formula; space group; case; functional; remark; result; lab value
FeRbF6; R-3m; -; DFT-PBEsol; -; lowest optical-branch frequency at the BZ center (negative for an imaginary mode) 23.22 cm^-1; -
CrCu4Te3Se; Cm; -; PBEsol+DMFT; -; "largest long-lived d-shell local moment in the paramagnetic state 3.274 Bohr magnetons; largest instantaneous d-shell moment m_inst 3.622 Bohr magnetons"; -
Ga2Fe2S5; P-3m1; -; DFT (LDA); not the ground state; "maximum local spin moment 0.000 Bohr magnetons; density of states within about 0.2 eV of the Fermi energy 0.905 states/eV per atom; spin polarisation in the vicinity of the Fermi level -64.26 %"; -
ordered Ga0.75Al0.25As; P3m1; -; SCAN; doubtful: it includes the strain energy of another functional's geometry; formation energy -0.42 eV atom⁻¹; -
ordered Ba0.25Sr0.75O; Pm-3m; -; DD-r²SCANH+SOC; -; calculated band-gap energy 5.02 eV; -
C12H18Cd2Cl4N6Te2; P-1; -; HSE06+D3; doubtful; effective mass of electrons 4.71 m₀; -
GaMnInCl6; P312; spins alternating (10-11) planes; DFT-HSE06; -; net spin moment 0.00 μB/atom; -
Fe17Sc2; R-3m; -; DFT-PBEsol; -; "mass density 7.638 g/cm³; mean distance to the closest neighbouring atom 2.382 Å; lattice parameter along the a axis 8.050 Å; lattice parameter c 12.08 Å; mean bond length between the Sc site and its 19 nearest neighbours 2.967 Å"; -
NpN; Fm-3m; -; PET-OMat-S (machine-learned potential); -; volume 14.3 A^3/atom; -
NiSrO3; P6_3mc; -0.75% biaxial strain in the (11-20) plane; DFT-PBEsol; doubtful; effective mass of electrons 1.42 m₀; -
NbV2TiO8; P2/m; -; DFT-PBEsol; -; volume 10.5 A^3/atom; -
ZnS2C2Te6F6; R-3; -; rev-vdW-DF2; -; formation energy -0.64 eV atom⁻¹; -
PbSnCa2AsP; P4mm; +2% biaxial strain in the (001) plane; DFT-r2SCAN; -; volume 28.2 A^3/atom; -
GdKSSe; R3m; -; PBEsol+U+SOC; -; "hole eff. mass (directional harmonic avg.) 0.432 m₀; maximum local spin moment 6.832 Bohr magnetons; maximum magnitude of the site-projected orbital moment 0.007 Bohr magnetons"; -
MgIr2Sn2; Pmmn; -; optB88-vdW; -; volume 19.8 A^3/atom; -
Co7Cr; P4/mmm; +3% biaxial strain in the (001) plane, other dimensions held; DFT-PBEsol; doubtful; net spin moment 0.97 μB/atom; -
GaWI6; F-43m; -; DFT-HSE06; -; calculated band-gap energy 0.00 eV; -
C11H24Cl6In2Te2; P-1; -; r²SCAN+rVV10; doubtful: it includes the strain energy of another functional's geometry; formation energy -0.37 eV atom⁻¹; -
CoMn3Nb2; R-3m; -; SevenNet-0 (machine-learned potential); -; volume 13.2 A^3/atom; -
In3PAs2; Imm2; -; PET-OMAD-S+D3(BJ) (machine-learned potential); -; formation energy -0.13 eV atom⁻¹; -
CuIn2Sb; Amm2; -; OFR2; doubtful; density of states within about 0.2 eV of the Fermi energy 0.315 states/eV per atom; -
Ga3Au3Se4Te2; -; 2D sheet; DFT (LDA); -; density of states within about 0.2 eV of the Fermi energy 0.260 states/eV per atom; -
AgAlTiO4; I-4; -; MACE-MPA-0 (machine-learned potential); -; formation energy -2.47 eV atom⁻¹; -
ordered Al4.5In1.5N; P-3m1; -; PET-MAD-S 1.6 (machine-learned potential); -; lowest optical-branch frequency at the BZ center (negative for an imaginary mode) -163.0 cm^-1; -
FeCo2Ge; P4/mmm; -; DFT-PBEsol; -; bulk modulus K 209 GPa; -
PtTi3S8; R-3m; -; PET-OMat-S+D3(BJ) (machine-learned potential); -; "arithmetic mean of the Voigt and Reuss shear moduli 12.03 GPa; Young's modulus E in the Hill approximation 32.25 GPa; elastic constant C11 108.6 GPa; elastic constant C12 27.41 GPa; elastic constant C13 11.80 GPa; elastic constant C33 34.42 GPa"; -
3R-MoSe2; -; +2% uniaxial strain along [0001], other dimensions held; DFT (LDA); -; calculated band-gap energy 0.97 eV; MoSe2 (R3m): optical gap = 1.54 eV (nanostructure, 1 layer, photoluminescence)
AlCrGaInO6; R3; spins up-up-down; PBEsol+U; -; "maximum local spin moment 2.897 Bohr magnetons; E − E(FM start) -0.004 meV per Cr atom"; -
AuCa2O2I; R-3m; -; AM05; -; calculated minimum direct band gap 2.799 eV; -
InIrLi2; I4/mmm; -; PET-OMat-S (machine-learned potential); -; bulk modulus K 70 GPa; -
YO2; Fm-3m; -; MACE-MPA-0 (machine-learned potential); -; volume 13.8 A^3/atom; YO2 (P21/c): volume = 17.16 Å³/atom (diffraction)
D019 Co3W; P6_3/mmc; +1.2% biaxial strain in the (0001) plane; EAM (force field); -; "strain-induced change in total energy 4.157 meV atom⁻¹; mean in-plane stress σ∥ (positive = tensile) 4.430 GPa"; -